{"compound": "Pt2AgSi", "space_group": "Cmcm, No. 63", "method": "r2SCAN", "average volume per atom [Å³ per atom]": 15.6}
{"compound": "Ba3WO3(BO3)2", "space_group": "R3m, No. 160", "method": "r2SCAN", "formation energy from the elements [eV atom⁻¹]": -2.87}
{"compound": "strontium aluminum fluoride (SrAlF5)", "space_group": "P212121, No. 19", "method": "r2SCAN", "high-frequency dielectric constant ε_∞ (r2SCAN)": 2.12}
{"compound": "LiSmO2", "space_group": "Pnma", "method": "PBEsol", "average volume per atom [Å³ per atom]": 11.7}
{"compound": "CsTiTe2", "space_group": "C2/c, No. 15", "method": "r2SCAN", "calculated E_g [eV]": 0.90}
{"compound": "CsRbO", "space_group": "Pmn21, No. 31", "method": "r2SCAN", "density ρ [g cm⁻³]": 4.40, "E_hull (compound itself excluded from the hull) [meV atom⁻¹]": 44, "cohesion energy [eV atom⁻¹]": 2.47}
{"compound": "vacancy-ordered double perovskite Rb2HfBr6", "method": "r2SCAN+rVV10", "formation energy from the elements [eV atom⁻¹]": -1.86}
{"compound": "bismuth monosulfide (BiS)", "space_group": "C2/m, No. 12", "method": "HSE06", "calculated E_g [eV]": 0.00}
{"compound": "Y3Mg4Ga4", "space_group": "Immm, No. 71", "method": "PBE", "total magnetic moment per atom [μ_B/atom]": 0.00}
{"compound": "SrLaBiCl2", "space_group": "P3m1, No. 156", "method": "r2SCAN", "average volume per atom [Å³ per atom]": 32.2}
{"compound": "CsAc2CuSe4", "space_group": "Cmcm, No. 63", "method": "r2SCAN+rVV10", "formation energy from the elements [eV atom⁻¹]": -1.82}
{"compound": "LiCoTiO4", "space_group": "Imma, No. 74", "method": "r2SCAN+U", "formation energy from the elements [eV atom⁻¹]": -2.36}
{"compound": "Cs3Mo2I9", "space_group": "P-3m1", "method": "r2SCAN+rVV10", "formation energy from the elements [eV atom⁻¹]": -0.97}
{"compound": "BaIn2O4", "space_group": "Fd-3m", "method": "PBE", "formation energy from the elements [eV atom⁻¹]": -1.85}
{"compound": "Na2Co3Al2O9", "space_group": "C2/m", "method": "r2SCAN+U", "remark": "the magnetic order is undecided", "maximum local moment m_max [μ_B]": 1.05, "magnetisation μ_0M [T]": 0.07, "ferromagnetic stabilization energy relative to the lowest competing magnetic order [meV per magnetic atom]": 0.0}
{"compound": "Cu2WO4", "space_group": "I41/a", "method": "r2SCAN", "formation energy from the elements [eV atom⁻¹]": -1.36}
{"compound": "TaFeSi", "space_group": "Pnma", "method": "PBE", "density ρ [g cm⁻³]": 10.93, "E_hull (compound itself excluded from the hull) [meV atom⁻¹]": -86, "cohesion energy [eV atom⁻¹]": 6.49, "DOS at the Fermi level [per eV per atom]": 0.82}
{"compound": "TlV2S4", "space_group": "Imm2", "method": "r2SCAN", "modulus of elasticity in shear [GPa]": 27, "modulus of elasticity in tension [GPa]": 69}
{"compound": "Cu3TeS4", "space_group": "P-43m, No. 215", "method": "PBE", "formation energy from the elements [eV atom⁻¹]": -0.10}
{"compound": "Li2NdPb6", "space_group": "F-43m", "method": "r2SCAN", "density ρ [g cm⁻³]": 9.16, "E_hull (compound itself excluded from the hull) [meV atom⁻¹]": 126, "DOS at the Fermi level [per eV per atom]": 0.42}
{"compound": "Na3Pd2Hg3", "space_group": "I-42d, No. 122", "method": "r2SCAN", "total magnetic moment per atom [μ_B/atom]": 0.00}
{"compound": "EuAuIn", "space_group": "Pnma, No. 62", "method": "PBE", "average volume per atom [Å³ per atom]": 25.6, "measured": "volume 25.03 Å³/atom (diffraction)"}
{"compound": "Li2Ni2F9", "space_group": "P1, No. 1", "method": "r2SCAN+U", "maximum local moment m_max [μ_B]": 2.18, "magnetisation μ_0M [T]": 0.26, "ferromagnetic stabilization energy relative to the lowest competing magnetic order [meV per magnetic atom]": 0.0}
{"compound": "TlMnCrO4", "space_group": "Pmmn, No. 59", "method": "r2SCAN+rVV10", "modulus of elasticity in shear [GPa]": 34, "modulus of elasticity in tension [GPa]": 90}